Calculated properties

We ran r2SCAN on beta-CsCl and found that its computed widest gap near the Fermi level is 5.468 eV and its computed gap between filled and empty levels is 5.468 eV. Experimentally, CsCl (CsCl type, Pm-3m) has a band gap of 8.3 eV (mostly low-temperature values). We ran PBEsol on a neutral Nb vacancy (site 2 of 2) in LaYNb2O8 (C2) (24-atom cell) and found that its computed widest gap near the Fermi level is 2.595 eV and its computed gap between filled and empty levels is 0.566 eV. When cubic La$_{2}$O$_{3}$ is calculated with HSEsol, the computed widest gap near the Fermi level is 4.799 eV and the computed gap between filled and empty levels is 4.799 eV. Experimentally, La2O3 (C-form, Ia-3) has an optical gap of 5.6 eV (film, onset of strong absorption, UV absorption edge). We ran LDA on a P dopant on a Se site (P$_\text{Se}$) (next to 2 Mo and 1 W) in a sheet of W$_{2}$MoS$_{4}$Se$_{2}$ (substitution level 1/6) and found that its computed widest gap near the Fermi level is 1.667 eV and its computed gap between filled and empty levels is 0.000 eV. When Mg$_{2}$GeSiN$_{4}$ (Pc) is calculated with HSE06@PBE, the computed widest gap near the Fermi level is 4.851 eV and the computed gap between filled and empty levels is 4.851 eV. We ran PBE+D3(BJ) on CdSnO$_{3}$ (C2/m) and found that its computed widest gap near the Fermi level is 0.856 eV and its computed gap between filled and empty levels is 0.856 eV. As measured, CdSnO3 (Pnma) has a band gap of 3.0 eV (powder). We ran PBE on Cd4S3Te (Amm2) and found that its computed widest gap near the Fermi level is 0.228 eV and its computed gap between filled and empty levels is 0.228 eV. We ran B3LYP on a neutral Ga-on-Y antisite (Ga$_\text{Y}$) (site 3 of 3) in Y$_{6}$ScGaN$_{8}$ (C2/m) (simulation box of 32 atoms) and found that its computed widest gap near the Fermi level is 2.151 eV and its computed gap between filled and empty levels is 2.151 eV. When a neutral H interstitial defect (H$_\text{i}$) in SiO$_{2}$ (P1) (simulation box of 24 atoms) is calculated with HSE06@PBE, the computed widest gap near the Fermi level is 6.581 eV, the computed gap between filled and empty levels is 6.581 eV, the net spin moment of the cell is 1 μB and the largest spin moment on one atom is 0.264 μB. Measurements on undoped SiO2 (phase not stated) find a band gap of 9.0 eV (300 K). We ran PBEsol0 on a neutral O vacancy (V$_\text{O}$) (site 3 of 4) in Mg$_{4}$CdCuO$_{6}$ (P2/m) (simulation box of 24 atoms) and found that its computed widest gap near the Fermi level is 0.879 eV. When Al2SeS (P-6m2) is calculated with LDA, the computed widest gap near the Fermi level is 1.155 eV and the computed gap between filled and empty levels is 1.155 eV. When an Ag dopant on a Zn site (Ag$_\text{Zn}$) in Na$_{2}$MgZnAs$_{2}$ (P$\bar{4}$m2) ((001)-oriented, in-plane biaxial strain of -2%, 1 of 4 sites doped) is calculated with PBEsol, the computed widest gap near the Fermi level is 0.389 eV and the computed gap between filled and empty levels is 0.000 eV. When a neutral Ge-on-Cu antisite (Ge$_\text{Cu}$) in stannite Cu$_{2}$CdGeSe$_{4}$ (simulation box of 32 atoms) is calculated with PBE, the computed widest gap near the Fermi level is 0.210 eV and the computed gap between filled and empty levels is 0.000 eV. In the lab, undoped Cu2CdGeSe4 (α, stannite type, I-42m) shows a band gap of 1.29 eV. We ran HSE06 on a neutral Ta vacancy (V$_\text{Ta}$) in ScTaO$_{4}$ (C2/c) (simulation box of 24 atoms) and found that its computed widest gap near the Fermi level is 2.259 eV, its computed gap between filled and empty levels is 0.375 eV, its net spin moment of the cell is 5 μB and its largest spin moment on one atom is 1.054 μB. We ran LAK on O substituting for N (site 1 of 4) in Y2Sc5N7 (R-3m) (4.76% O) and found that its computed widest gap near the Fermi level is 0.687 eV and its computed gap between filled and empty levels is 0.000 eV. When GeSi$_{5}$N$_{8}$ (Pm) is calculated with HSE06, the computed widest gap near the Fermi level is 5.659 eV and the computed gap between filled and empty levels is 5.659 eV. We ran PBE0@PBE on an In dopant on a Ga site (In$_\text{Ga}$) (next to 4 As) in Ga$_{2}$AlSbAs$_{2}$ (Imm2) (substitution level 1/10) and found that its computed widest gap near the Fermi level is 1.673 eV and its computed gap between filled and empty levels is 1.673 eV. When a neutral Sn vacancy (V$_\text{Sn}$) (site 2 of 2) in Sn$_{3}$SiO$_{8}$ (C2/m) (simulation box of 36 atoms) is calculated with r2SCAN, the computed widest gap near the Fermi level is 1.696 eV and the computed gap between filled and empty levels is 0.000 eV. We ran HSE06 on wurtzite AlAs and found that its computed widest gap near the Fermi level is 2.459 eV and its computed gap between filled and empty levels is 2.459 eV. When AlAs (F-43m) is measured, the band gap is 2.16 eV (298 K). When a neutral Zn vacancy (site 3 of 3) in MgCd3Zn4O8 (Cm) (32-atom cell) is calculated with r2SCAN+rVV10, the computed widest gap near the Fermi level is 0.854 eV and the computed gap between filled and empty levels is 0.000 eV. We ran PBE on a neutral Si-on-Ge antisite (site 1 of 5) in Ge5Si3 (P3m1) (32-atom cell) and found that its computed widest gap near the Fermi level is 0.336 eV and its computed gap between filled and empty levels is 0.336 eV. We ran PBEsol on rock-salt CsF and found that its computed widest gap near the Fermi level is 5.406 eV and its computed gap between filled and empty levels is 5.406 eV. When it is measured, the band gap is 9.8 eV (rock salt, mostly low-temperature values). We ran PBEsol on NaLiGeTeO$_{6}$ (R3) and found that its computed widest gap near the Fermi level is 3.105 eV and its computed gap between filled and empty levels is 3.105 eV. When 2H-GeC is calculated with PBEsol0, the computed widest gap near the Fermi level is 3.814 eV and the computed gap between filled and empty levels is 3.814 eV.